As measured, GaP (F-43m) has a band gap of 2.2 eV. According to GW (G0W0@PBE), the gallium phosphide GaP (R-3m, No. 166) has a theoretical energy band gap of 1.28 eV.
According to DFT-HSE06, Mg2STe (P3m1, No. 156) has a theoretical energy band gap of 2.38 eV.
According to WC, Co2PtNi9 intermetallic (P4/mmm, No. 123) has a theoretical energy band gap of 0.00 eV.
At the HSE06@PBE level, HfSnGe4Si2O16 (Cm, No. 8) (biaxial ε∥ = -3%, (100) plane) shows a theoretical energy band gap of 4.69 eV.
According to DFT-HSE06, the cobalt fluoride CoF2 (P42/mnm, No. 136) (in the unit cell of MnF2) has a theoretical energy band gap of 5.08 eV.
According to HSE06@PBE, the indium gallium selenide InGaSe2 (P3m1, No. 156) (biaxial ε∥ = +0.75%, (0001) plane) has a theoretical energy band gap of 1.02 eV.
According to PBE+D3(BJ), a free-standing 2D crystal of In2TeSe (+2% equibiaxial in-plane strain) has a theoretical energy band gap of 1.10 eV.
According to DFT-r2SCAN, SbVO4 (Cmmm) has a theoretical energy band gap of 0.00 eV.
According to DFT-HSE06, the tin zirconium molybdenum selenide SnZrMoSe6 (P3m1, No. 156) has a theoretical energy band gap of 0.00 eV.
According to DFT-PBE, CdHgSSe (P3m1) (-3% biaxial strain in the (0001) plane, other dimensions held) has a theoretical energy band gap of 0.00 eV.
At the HSE06@PBE level, the zirconium tin platinum selenide ZrSnPtSe6 (R3, No. 146) shows a theoretical energy band gap of 1.14 eV.
At the vdW-DF-cx level, Ag3Cu3Bi2 intermetallic (Pmm2, No. 25) (biaxial ε∥ = -3%, (001) plane) shows a theoretical energy band gap of 0.00 eV.
At the HSE06@PBE level, RbAlHf2S5O (Amm2) shows a theoretical energy band gap of 2.02 eV.
In the lab, unstrained SnSe (orthorhombic (GeS-type, Pnma)) shows a band gap of 0.99 eV (single crystal, 20 K, x-polarised optical absorption). According to DFT-r2SCAN, the tin selenide SnSe (Fm-3m, No. 225) (in the unit cell of CdSe) has a theoretical energy band gap of 0.00 eV.
At the DFT-r2SCAN level, Hf3SnO8 (P-4m2) shows a theoretical energy band gap of 3.25 eV.
At the HSE06@PBE level, a free-standing 2D crystal of InSb3Se4Te2 shows a theoretical energy band gap of 0.94 eV.
When unstrained Ag2Te (P21/c) is measured, the band gap is 0.06 eV. At the DFT-PBEsol level, β-Ag2Te (applied [010]–[100] shear of +4.5%) shows a theoretical energy band gap of 0.00 eV.
Experiment gives SbI3 (R-3) at ambient pressure a band gap of 2.3 eV. According to HSE06@PBE, rhombohedral SbI3 (under an applied pressure of 4 GPa) has a theoretical energy band gap of 2.44 eV.
At the HSE06@PBE level, the magnesium zinc selenide MgZnSe2 (P-4m2, No. 115) shows a theoretical energy band gap of 2.65 eV.
According to SCAN, SnSi3 (R3m) (+1.5% uniaxial strain along [0001]) has a theoretical energy band gap of 0.25 eV.
At the PBE0@PBE level, a sheet of BiSbTe3 shows a theoretical energy band gap of 1.71 eV.
According to DFT-HSE06, ScInAl2N4 (I-4) (-2.4% uniaxial strain along [001]) has a theoretical energy band gap of 3.79 eV.
At the DFT-r2SCAN level, W2MoGeSi5 (Cm, No. 8) ((001) in-plane biaxial strain of +3%, no out-of-plane cell relaxation) shows a theoretical energy band gap of 0.00 eV.
In experiments on GaAlO3 (alloy, R-3c), the band gap is 6.45 eV (film, XPS energy-loss onset). At the HSE06@PBE level, monoclinic GaAlO3 (biaxial ε∥ = -3%, (001) plane) shows a theoretical energy band gap of 5.43 eV.
According to SCAN, Si2GeO6 (C222, No. 21) ((001) in-plane biaxial strain of -2.4%, no out-of-plane cell relaxation) has a theoretical energy band gap of 5.38 eV.
According to DFT-HSE06, Cu2Al2SbPCl2 (C2, No. 5) (biaxial ε∥ = -1.6%, (100) plane) has a theoretical energy band gap of 1.89 eV.
When InGaO3 (β-Ga2O3 type, C2/m) is measured, the band gap is 3.3 eV (approximate). According to HSEsol, the indium gallium oxide InGaO3 (R32, No. 155) has a theoretical energy band gap of 2.92 eV.
Experimentally, unstrained ThNi5 (Haucke compound, P6/mmm) has a band gap of 0 eV (a metal, no gap). According to DFT (LDA), ThNi5 intermetallic (P6/mmm, No. 191) ((0001) in-plane biaxial strain of +1.5%, no out-of-plane cell relaxation) has a theoretical energy band gap of 0.00 eV.
According to DFT-HSE06, Hg2Zn2STe3 (Pm, No. 6) (remark: doubtful: the step to a band edge, which was taken from another method's bands, may not hold here) has a theoretical energy band gap of 0.00 eV.
According to HSE06@PBE, Ag2PdP2O7 (C2/c) has a theoretical energy band gap of 3.05 eV.
At the DFT-PBEsol level, NaLiNb2O6 (R3) (-1% uniaxial strain along [0001]) shows a theoretical energy band gap of 3.12 eV.
According to DFT-HSE06, Sn5GeSi10 (P2, No. 3) (biaxial ε∥ = +2%, (100) plane) has a theoretical energy band gap of 0.32 eV.